{"formula": "Ni₂LuSi₂", "sg": "I4/mmm, tetragonal", "case": "+2% uniaxial strain along [100]", "xc": "PBEsol", "volume [Å³/atom]": 14.2}
{"formula": "ZrSi₄C₂Ge₃", "sg": "Imm2, orthorhombic", "xc": "MACE-MPA-0 (machine-learned potential)", "volume [Å³/atom]": 17.0}
{"formula": "A15 Fe", "experiment": "Fe (Im-3m): volume 11.64 Å³/atom (10 K, diffraction)", "xc": "MEAM (force field)", "volume [Å³/atom]": 12.0}
{"formula": "LaCo2B2", "sg": "I4/mmm", "case": "at 12 GPa", "xc": "LDA", "volume [Å³/atom]": 11.7}
{"formula": "ordered Cs₀.₅KRb₀.₅AuP", "sg": "Pm, monoclinic", "xc": "r²SCAN", "volume [Å³/atom]": 30.9}
{"formula": "ordered Mg₀.₅Cd₀.₅S", "sg": "R3m, rhombohedral", "case": "-1.5% biaxial strain in the (0001) plane", "xc": "CHGNet 0.3.0 (machine-learned potential)", "volume [Å³/atom]": 24.4}
{"formula": "Mo₅Nb₃", "sg": "C2, monoclinic", "xc": "PET-OMAD-S (machine-learned potential)", "volume [Å³/atom]": 16.1}
{"formula": "RuLu", "sg": "Pm-3m, cubic", "experiment": "volume 18.45 Å³/atom (diffraction)", "xc": "PBEsol", "volume [Å³/atom]": 17.8}
{"formula": "AlPdPt₂", "sg": "P4/mbm, tetragonal", "xc": "PBEsol", "volume [Å³/atom]": 14.6}
{"formula": "orthorhombic B19 NiTi", "experiment": "NiTi (P21/m): volume 13.73 Å³/atom (diffraction)", "xc": "PBEsol", "volume [Å³/atom]": 13.0}
{"formula": "Al₂GaN₂P", "sg": "Cm, monoclinic", "case": "+1.2% biaxial strain in the (100) plane", "xc": "PBEsol", "volume [Å³/atom]": 13.6}
{"formula": "PdAu3N", "sg": "Pm-3m", "xc": "SevenNet-l3i5 (machine-learned potential)", "volume [Å³/atom]": 15.6}
{"formula": "Rh₄Sb₃AsSe₄", "sg": "R3, rhombohedral", "xc": "PBEsol", "volume [Å³/atom]": 19.0}
{"formula": "CrMn2Ni", "sg": "P4/mmm", "case": "-0.75% uniaxial strain along [100]", "xc": "PBEsol", "remark": "doubtful", "volume [Å³/atom]": 11.3}
{"formula": "AuHf₂C", "sg": "R3m, rhombohedral", "xc": "optPBE-vdW", "volume [Å³/atom]": 16.7}
{"formula": "NiPtF6", "sg": "R-3", "experiment": "volume 12.00 Å³/atom (diffraction)", "xc": "HSE06", "volume [Å³/atom]": 12.6}
{"formula": "tetragonal BaO₂", "experiment": "volume 16.52 Å³/atom (diffraction)", "xc": "r2SCAN+D3(BJ)-ATM", "volume [Å³/atom]": 16.5}
{"formula": "Sn₂Cu₂Ca", "sg": "C2/m, monoclinic", "xc": "PET-MAD-S 1.6 (machine-learned potential)", "volume [Å³/atom]": 21.1}
{"formula": "Sr₃BSbO₃", "sg": "P6₃/mmc, hexagonal", "xc": "PET-OMat-S (machine-learned potential)", "volume [Å³/atom]": 21.7}
{"formula": "ordered Mg₀.₄Zn₀.₆O", "sg": "I4/mmm, tetragonal", "case": "+2% biaxial strain in the (001) plane", "xc": "r²SCAN", "volume [Å³/atom]": 9.8}
{"formula": "MoTi₄ZrN₆", "sg": "P3m1, trigonal", "xc": "PET-OMAD-S (machine-learned potential)", "volume [Å³/atom]": 9.8}
{"formula": "InGa3Sb4", "sg": "Pm", "xc": "r²SCAN", "volume [Å³/atom]": 30.4}
{"formula": "rock-salt HfN", "sg": "Fm-3m, cubic", "case": "+0.8% uniaxial strain along [111]", "experiment": "unstrained HfN (Fm-3m): volume 11.53 Å³/atom (diffraction)", "xc": "LDA", "volume [Å³/atom]": 11.0}
{"formula": "SbNO", "sg": "I212121", "xc": "PBEsol", "volume [Å³/atom]": 19.9}
{"formula": "Al₂InNP₂", "sg": "I-4m2, tetragonal", "case": "-3% uniaxial strain along [001]", "xc": "r²SCAN", "volume [Å³/atom]": 17.6}
{"formula": "fluorite-type PtAl2", "sg": "Fm-3m", "experiment": "volume 17.20 Å³/atom (diffraction)", "xc": "r2SCAN+rVV10", "volume [Å³/atom]": 17.1}
{"formula": "Pb₃Zr₄Y₄Sb", "sg": "I4mm, tetragonal", "xc": "r²SCAN", "volume [Å³/atom]": 26.6}
{"formula": "Sn₂Ti₂O₇", "sg": "C2/m, monoclinic", "xc": "MACE-MPA-0 (machine-learned potential)", "volume [Å³/atom]": 15.2}
{"formula": "Ag2P2O7", "sg": "C2/m", "xc": "HISS", "volume [Å³/atom]": 12.7}
{"formula": "Cu3Au-type Pt₃Ti", "case": "at 8 GPa", "experiment": "Pt3Ti (Pm-3m) at ambient pressure: volume 14.80 Å³/atom (diffraction)", "xc": "HISS+SOC", "volume [Å³/atom]": 14.4}
{"formula": "ZrAgKF₆", "sg": "P312, trigonal", "case": "at 10 GPa", "xc": "PET-MAD-S 1.6 (machine-learned potential)", "volume [Å³/atom]": 14.3}
{"formula": "MgNaAs", "sg": "R-3m, rhombohedral", "experiment": "MgNaAs (P4/nmm): volume 23.26 Å³/atom (diffraction)", "xc": "PET-MAD-S 1.6 (machine-learned potential)", "volume [Å³/atom]": 23.2}